Computed values

HSE predicts that InSb2Se4Br (P3m1) has a theoretical band gap Eg of 0.82 eV. When InSb2Se4Br (C2/m) is measured, the band gap is 1.35 eV (UV-vis diffuse reflectance).
r2SCAN+rVV10 predicts that CaPbSb2I4 (P3m1) has a magnetization M of 0.00 Bohr magnetons per atom.
r2SCAN+rVV10 gives Ca2InS3 (I4/mmm) a magnetization M of 0.00 Bohr magnetons per atom.
r²SCAN gives LuZnF5 (I-4) an enthalpy of formation of -3.50 eV atom⁻¹.
r²SCAN predicts that CaNiZnSi2 (I-4m2) has an electrical resistivity at 300 K of 11.8 micro-ohm cm.
r²SCAN predicts that tetragonal double perovskite Sr2GaSbO6 has a mean atomic volume of 12.2 Å^3/atom.
r²SCAN gives KAuZn3 (I4mm) an enthalpy of formation of -0.11 eV atom⁻¹.
DD-r2SCANH with spin-orbit coupling gives LuPaO4 (P4/mmm) a minimum direct energy gap less the fundamental gap with the dielectric-dependent hybrid DD-r²SCANH of 0.25 eV.
HSE06+D3 predicts that InBr (Cmcm) has a mean atomic volume of 30.7 Å^3/atom. Experiment gives it a volume of 32.67 Å³/atom (diffraction).
an independent-particle absorption spectrum with spin-orbit coupling (r2SCAN, with HSE06's shift) gives Mg2WTe2Cl4 (P3m1) (gap: HSE06, wavelength: 589, thickness: 500) a theoretical energy of the absorption threshold above the fundamental gap, including spin–orbit interaction of 0.02 eV, a SOC-included refractive index at a wavelength of 589 nm of 2.99 and a Δn (589 nm, with SOC) of 0.889.
r2SCAN+rVV10 predicts that K4Li3Be3(BF4)F12 (Cc) has a mean atomic volume of 14.7 Å^3/atom.
GGA-PBEsol gives PON (Ima2) a density ρ of 2.50 g/cm^3.
r²SCAN gives CaO (P6_3/mmc) a density ρ of 3.38 g/cm^3, an energy relative to the most stable decomposition products of 29 meV atom⁻¹ and a cohesive energy of 5.65 eV atom⁻¹. Measurements on CaO (Fm-3m) find a cohesive energy of 1062 kJ/mol (standard enthalpy of atomization). Measurements on CaO (lime, cubic, Fm-3m) find a density of 3.4 g/cm³.
r2SCAN+rVV10 predicts that Pd3AuTl2Se (R-3m) has a density ρ of 12.11 g/cm^3, an energy relative to the most stable decomposition products of 105 meV atom⁻¹, a cohesive energy of 3.72 eV atom⁻¹ and a density of states at the Fermi level of 0.37 per eV per atom.
r²SCAN gives Li2PdP (R3m) a density ρ of 4.25 g/cm^3, an energy relative to the most stable decomposition products of 35 meV atom⁻¹ and a density of states at the Fermi level of 0.34 per eV per atom.
r2SCAN+rVV10 gives HfCuGeAs (P4/nmm) a density ρ of 10.00 g/cm^3, an energy relative to the most stable decomposition products of 3 meV atom⁻¹, a cohesive energy of 5.07 eV atom⁻¹ and a density of states at the Fermi level of 0.12 per eV per atom.
at 0 K, the Pockels tensor gives SrTiSiO5 (C2/c) a largest linear electro-optic coefficient at constant strain of 0.00 pm/V, a maximum ratio of clamped n³r to the dielectric constant in the field direction of 0.00 pm/V and a clamped (n³r)_max of 0.0 pm/V.
vdW-DF-cx predicts that SiSe (Cmcm) has a mean atomic volume of 24.2 Å^3/atom.
r2SCAN+U predicts that Na2MgNi3O8 (R-3m) has an enthalpy of formation of -1.38 eV atom⁻¹.
HSE06+D3 gives MoSeS (R3m) a theoretical band gap Eg of 1.12 eV. As measured, MoSeS (P3m1) has an optical gap of 1.68 eV (film, 1 layer, photoluminescence).
r²SCAN gives RbVTeO6 (C2) an electronic dielectric constant of 4.50, a min. optical phonon freq. of 45 cm^-1, a highest Γ-point phonon frequency including LO–TO splitting of 969 cm^-1, a largest principal component of the Born dynamical charge on vanadium of 9.27 e and a highest principal index of refraction of 2.21.
an independent-particle absorption spectrum (r2SCAN, shifted to HSE06's gap) gives CaGa2P2 (P63/mmc) an independent-particle electronic dielectric constant of 10.17, a long-wavelength birefringence in the independent-particle approximation of 0.107, an index of refraction n(λ → ∞) at the independent-particle level of 3.19, a polarization-dependent absorption edge shift of 0.61 eV and a theoretical energy of the absorption threshold above the fundamental gap of 1.06 eV.
r2SCAN+U gives ZnNi3O6 (R3) a site magnetic moment (max.) of 1.59 μ_B, a saturation magnetization of 0.25 T and an energy of the lowest non-ferromagnetic order relative to the ferromagnetic state of 10 meV per magnetic atom.
r²SCAN gives NaBaLaCl6 (P3) (remark: without LO-TO splitting) a highest Γ-point phonon frequency of 229 cm^-1.
rev-vdW-DF2 gives alpha-TiNI (Pmmn) a magnetization M of 0.00 Bohr magnetons per atom.
r²SCAN gives LiLaSbH (P3m1) an enthalpy of formation of -1.06 eV atom⁻¹.
r2SCAN+rVV10, harmonic gives TlInCl2 (Fm-3m) a lowest zone-centre optical mode frequency calculated with r2SCAN (negative if imaginary) of 25 cm^-1, a maximum Γ-point phonon frequency ω_max (r²SCAN, no non-analytic term correction) of 140 cm^-1, a lowest cell-doubling phonon frequency (r2SCAN, negative if imaginary) of -21 cm^-1, a r2SCAN imaginary soft-mode frequency (most negative value, 0 if none) of -21 cm^-1 and a maximum phonon frequency (r2SCAN) of 173 cm^-1.
G₀W₀@r2SCAN (with r2SCAN's spin-orbit coupling added) predicts that Ge2As2Te5 (P-3m1) has a theoretical Eg^dir (G0W0+SOC) of 0.48 eV and a theoretical minimum direct gap minus fundamental gap from G0W0 with spin-orbit coupling of 0.05 eV.
r²SCAN predicts that SrS3 (P4bm) has a density ρ of 3.34 g/cm^3 and an energy relative to the most stable decomposition products of 81 meV atom⁻¹.
r2SCAN, of the electrons alone, at long wavelengths gives TaSbO4 (Pna21) a refraction index of 2.308 and a double refraction of 0.092. When it is measured, the refractive index is 2.39 (stibiotantalite, single crystal, at 589 nm, least principal value) and the size of the birefringence is 0.08 (stibiotantalite, single crystal, at 589 nm).
r²SCAN gives Hf2ZrSb (I-4) a density ρ of 10.51 g/cm^3, a cohesive energy of 5.71 eV atom⁻¹ and a density of states at the Fermi level of 0.542 per eV per atom.
r2SCAN+rVV10 gives Li2SrNi2N2 (Cmmm) an enthalpy of formation of -0.54 eV atom⁻¹.